DFT results

Formula & Space group & measured & Method & Remark & Result \\
\hline
orthorhombic silicon diselenide & Ibam & volume 28.28 Å³/atom (diffraction) & r²SCAN+rVV10 & - & volume 28.0 Å³ per atom \\
Na2SrGeS4 & R3c & - & vdW-DF-cx & - & formation energy -1.26 eV per atom \\
delafossite cuprous ferrite & R-3m & highest zone-centre phonon 692 cm⁻¹ (delafossite 3R rhombohedral, single crystal, 300 K, polarized micro-Raman) & vdW-DF-cx & without LO-TO splitting & highest zone-center phonon frequency 680 cm⁻¹ \\
Tl2Hg3S4 & C2/c & - & GGA-PBE & it relaxed far from the starting structure & formation energy -0.23 eV per atom \\